DFT results

According to DFT-PBEsol, Ni2AgAl3 (P4/mmm) has an elastic stiffness constant C33 of 154.1 GPa, an elastic stiffness constant C44 of 85.47 GPa, a Hill-averaged Poisson ratio of 0.329, a polycrystalline longitudinal elastic wave velocity v_l of 5.807 km s⁻¹, a polycrystalline transverse sound velocity of 2.931 km s⁻¹ and an elastic Debye temperature θ_D of 414.9 K.

At the DFT-PBEsol level, HfZrCN (I-4m2) shows an elastic stiffness constant C33 of 573.4 GPa, an elastic stiffness constant C44 of 172.5 GPa, a Hill-averaged Poisson ratio of 0.203, a polycrystalline longitudinal elastic wave velocity v_l of 7.139 km s⁻¹, a polycrystalline transverse sound velocity of 4.360 km s⁻¹ and an elastic Debye temperature θ_D of 625.5 K.

According to HSE06+D3(BJ), Zr₃S₃Se₂Te (P3m1) has an elastic stiffness constant C33 of 60.00 GPa, an elastic stiffness constant C44 of 17.88 GPa and a Hill-averaged Poisson ratio of 0.216.

According to DFT-HSE06, Zn₃Au₂Rh (P4/mmm) has an elastic stiffness constant C33 of 162.3 GPa, an elastic stiffness constant C44 of 58.65 GPa, a Hill-averaged Poisson ratio of 0.348, a polycrystalline longitudinal elastic wave velocity v_l of 3.938 km s⁻¹, a polycrystalline transverse sound velocity of 1.902 km s⁻¹ and an elastic Debye temperature θ_D of 257.7 K.

According to DFT-PBEsol, Cu₃NiSc₄ (P4/mmm) has an elastic stiffness constant C33 of 147.9 GPa, an elastic stiffness constant C44 of 51.40 GPa, a Hill-averaged Poisson ratio of 0.311, a polycrystalline longitudinal elastic wave velocity v_l of 5.443 km s⁻¹, a polycrystalline transverse sound velocity of 2.853 km s⁻¹ and an elastic Debye temperature θ_D of 375.5 K.

According to DFT-PBEsol, AlAu₆MgBa₂ (R3̄m) has an elastic stiffness constant C33 of 79.19 GPa, an elastic stiffness constant C44 of 8.87 GPa, a Hill-averaged Poisson ratio of 0.383, a polycrystalline longitudinal elastic wave velocity v_l of 2.876 km s⁻¹, a polycrystalline transverse sound velocity of 1.252 km s⁻¹ and an elastic Debye temperature θ_D of 144.9 K.

As measured, CoTa4Si (P4/mcc) has a Debye temperature of 346 K (polycrystal, calorimetric, heat capacity at 0.6-10 K). At the DFT-PBEsol level, CoTa₄Si (P4/mcc) shows an elastic stiffness constant C33 of 411.8 GPa, an elastic stiffness constant C44 of 133.5 GPa, a Hill-averaged Poisson ratio of 0.261, a polycrystalline longitudinal elastic wave velocity v_l of 5.266 km s⁻¹, a polycrystalline transverse sound velocity of 2.994 km s⁻¹ and an elastic Debye temperature θ_D of 397.0 K.

According to DFT-PBEsol, YMg₄Ca₅ (P4/mmm) has an elastic stiffness constant C33 of 29.01 GPa, an elastic stiffness constant C44 of 26.01 GPa, a Hill-averaged Poisson ratio of 0.307, a polycrystalline longitudinal elastic wave velocity v_l of 4.528 km s⁻¹, a polycrystalline transverse sound velocity of 2.390 km s⁻¹ and an elastic Debye temperature θ_D of 252.4 K.

According to DFT-PBEsol, CrMoW₂N₄ (P6̄m2) has an elastic stiffness constant C33 of 840.8 GPa, an elastic stiffness constant C44 of 217.8 GPa, a Hill-averaged Poisson ratio of 0.258, a polycrystalline longitudinal elastic wave velocity v_l of 7.418 km s⁻¹, a polycrystalline transverse sound velocity of 4.236 km s⁻¹ and an elastic Debye temperature θ_D of 663.4 K.

At the rev-vdW-DF2 level, SiS2 (P42/nmc) shows an elastic stiffness constant C33 of 30.51 GPa, an elastic stiffness constant C44 of 12.91 GPa and a Hill-averaged Poisson ratio of 0.256.

At the DFT-PBEsol level, CuPd₂Sc₃ (P3̄m1) shows an elastic stiffness constant C33 of 180.8 GPa, an elastic stiffness constant C44 of 35.42 GPa, a Hill-averaged Poisson ratio of 0.347, a polycrystalline longitudinal elastic wave velocity v_l of 5.030 km s⁻¹, a polycrystalline transverse sound velocity of 2.432 km s⁻¹ and an elastic Debye temperature θ_D of 315.4 K.

According to DFT-PBEsol, WTa₃HfC₅ (I4mm) has an elastic stiffness constant C33 of 739.5 GPa, an elastic stiffness constant C44 of 173.2 GPa, a Hill-averaged Poisson ratio of 0.232, a polycrystalline longitudinal elastic wave velocity v_l of 6.526 km s⁻¹, a polycrystalline transverse sound velocity of 3.854 km s⁻¹ and an elastic Debye temperature θ_D of 571.4 K.

According to vdW-DF-C09, Bi₂PoSe₂ (R3m) has an elastic stiffness constant C33 of 61.27 GPa, an elastic stiffness constant C44 of 34.86 GPa and a Hill-averaged Poisson ratio of 0.272.

At the DFT-PBEsol level, ZrTaCSn (P3̄m1) shows an elastic stiffness constant C33 of 265.9 GPa, an elastic stiffness constant C44 of 115.1 GPa, a Hill-averaged Poisson ratio of 0.263, a polycrystalline longitudinal elastic wave velocity v_l of 5.211 km s⁻¹, a polycrystalline transverse sound velocity of 2.954 km s⁻¹ and an elastic Debye temperature θ_D of 384.9 K.

At the DFT-PBEsol level, Nb₅Ta₃ (P4/mmm) shows an elastic stiffness constant C33 of 275.7 GPa, an elastic stiffness constant C44 of 39.47 GPa, a Hill-averaged Poisson ratio of 0.385, a polycrystalline longitudinal elastic wave velocity v_l of 4.630 km s⁻¹, a polycrystalline transverse sound velocity of 2.003 km s⁻¹ and an elastic Debye temperature θ_D of 259.1 K.

At the DFT-PBEsol level, Zr4WZn3 (P4/mmm) shows an elastic stiffness constant C33 of 150.2 GPa, an elastic stiffness constant C44 of 64.49 GPa, a Hill-averaged Poisson ratio of 0.321, a polycrystalline longitudinal elastic wave velocity v_l of 4.756 km s⁻¹, a polycrystalline transverse sound velocity of 2.443 km s⁻¹ and an elastic Debye temperature θ_D of 310.5 K.

According to DFT-PBEsol, Cu₂Pt₂Y (I4/mmm) has an elastic stiffness constant C33 of 230.3 GPa, an elastic stiffness constant C44 of 37.21 GPa, a Hill-averaged Poisson ratio of 0.385, a polycrystalline longitudinal elastic wave velocity v_l of 4.023 km s⁻¹, a polycrystalline transverse sound velocity of 1.737 km s⁻¹ and an elastic Debye temperature θ_D of 227.9 K.

At the DFT-PBEsol level, Hg₃Cd₅Te₈ (P4̄) shows an elastic stiffness constant C33 of 52.39 GPa, an elastic stiffness constant C44 of 19.50 GPa and a Hill-averaged Poisson ratio of 0.350.

According to DFT-PBEsol, Ni₂Nb₃ (I4/mmm) has an elastic stiffness constant C33 of 294.0 GPa, an elastic stiffness constant C44 of 63.98 GPa and a Hill-averaged Poisson ratio of 0.377.

At the DFT-PBEsol level, Mg₂CaP₂O₈ (P3̄) shows an elastic stiffness constant C33 of 125.7 GPa, an elastic stiffness constant C44 of 26.53 GPa, a Hill-averaged Poisson ratio of 0.343, a polycrystalline longitudinal elastic wave velocity v_l of 6.932 km s⁻¹, a polycrystalline transverse sound velocity of 3.388 km s⁻¹ and an elastic Debye temperature θ_D of 476.9 K.

According to HSEsol, VCd3Ga3 (R-3m) has an elastic stiffness constant C33 of 150.0 GPa, an elastic stiffness constant C44 of 33.12 GPa, a Hill-averaged Poisson ratio of 0.283, a polycrystalline longitudinal elastic wave velocity v_l of 4.505 km s⁻¹, a polycrystalline transverse sound velocity of 2.480 km s⁻¹ and an elastic Debye temperature θ_D of 312.7 K.

At the N12 level, GeC (P4₂/mnm) shows an elastic stiffness constant C33 of 435.9 GPa, an elastic stiffness constant C44 of 130.8 GPa, a Hill-averaged Poisson ratio of 0.206, a hardness (Vickers, empirical estimate) of 19.63 GPa, a polycrystalline longitudinal elastic wave velocity v_l of 7.829 km s⁻¹ and a polycrystalline transverse sound velocity of 4.763 km s⁻¹.

At the DFT-HSE06 level, AlGa₄Ir (I4/mcm) shows an elastic stiffness constant C33 of 270.3 GPa, an elastic stiffness constant C44 of 20.19 GPa and a Hill-averaged Poisson ratio of 0.331.

At the DFT-PBEsol level, Ca₂AsH (P4/nmm) shows an elastic stiffness constant C33 of 142.5 GPa, an elastic stiffness constant C44 of 31.33 GPa, a Hill-averaged Poisson ratio of 0.201, a polycrystalline longitudinal elastic wave velocity v_l of 5.522 km s⁻¹, a polycrystalline transverse sound velocity of 3.378 km s⁻¹ and an elastic Debye temperature θ_D of 413.8 K.

According to DFT-PBEsol, Cu₂Mg₂Ca (I4/mmm) has an elastic stiffness constant C33 of 85.33 GPa, an elastic stiffness constant C44 of 23.50 GPa, a Hill-averaged Poisson ratio of 0.316, a polycrystalline longitudinal elastic wave velocity v_l of 4.748 km s⁻¹, a polycrystalline transverse sound velocity of 2.463 km s⁻¹ and an elastic Debye temperature θ_D of 302.1 K.

According to DFT-PBEsol, Zn5SSe4 (I-4) has an elastic stiffness constant C33 of 92.53 GPa, an elastic stiffness constant C44 of 41.05 GPa, a Hill-averaged Poisson ratio of 0.308, a polycrystalline longitudinal elastic wave velocity v_l of 4.563 km s⁻¹, a polycrystalline transverse sound velocity of 2.402 km s⁻¹ and an elastic Debye temperature θ_D of 286.5 K.

At the DFT-PBEsol level, Ag₂IrY₃ (P3̄m1) shows an elastic stiffness constant C33 of 152.3 GPa, an elastic stiffness constant C44 of 35.54 GPa, a Hill-averaged Poisson ratio of 0.333, a polycrystalline longitudinal elastic wave velocity v_l of 4.080 km s⁻¹, a polycrystalline transverse sound velocity of 2.041 km s⁻¹ and an elastic Debye temperature θ_D of 245.1 K.

At the DFT-PBEsol level, W₃Nb₄ (R3̄m) shows an elastic stiffness constant C33 of 312.8 GPa, an elastic stiffness constant C44 of 83.24 GPa, a Hill-averaged Poisson ratio of 0.370, a polycrystalline longitudinal elastic wave velocity v_l of 5.013 km s⁻¹, a polycrystalline transverse sound velocity of 2.274 km s⁻¹ and an elastic Debye temperature θ_D of 299.5 K.

At the DFT-PBEsol level, In₂NiIrMg₄ (P6̄m2) shows an elastic stiffness constant C33 of 126.3 GPa, an elastic stiffness constant C44 of 26.10 GPa and a Hill-averaged Poisson ratio of 0.341.

According to DFT-PBEsol, Au₅SrBa₄ (P4/mmm) has an elastic stiffness constant C33 of 59.35 GPa, an elastic stiffness constant C44 of 17.12 GPa, a Hill-averaged Poisson ratio of 0.316, a polycrystalline longitudinal elastic wave velocity v_l of 2.618 km s⁻¹, a polycrystalline transverse sound velocity of 1.359 km s⁻¹ and an elastic Debye temperature θ_D of 146.9 K.

According to DFT-PBEsol, AgSc₃Mg₂ (P4/mmm) has an elastic stiffness constant C33 of 67.06 GPa, an elastic stiffness constant C44 of 49.53 GPa and a Hill-averaged Poisson ratio of 0.293.

According to DFT-PBEsol, Nb4ZnSi (P4/mcc) has an elastic stiffness constant C33 of 314.5 GPa, an elastic stiffness constant C44 of 125.8 GPa, a Hill-averaged Poisson ratio of 0.266, a polycrystalline longitudinal elastic wave velocity v_l of 6.425 km s⁻¹, a polycrystalline transverse sound velocity of 3.626 km s⁻¹ and an elastic Debye temperature θ_D of 475.1 K.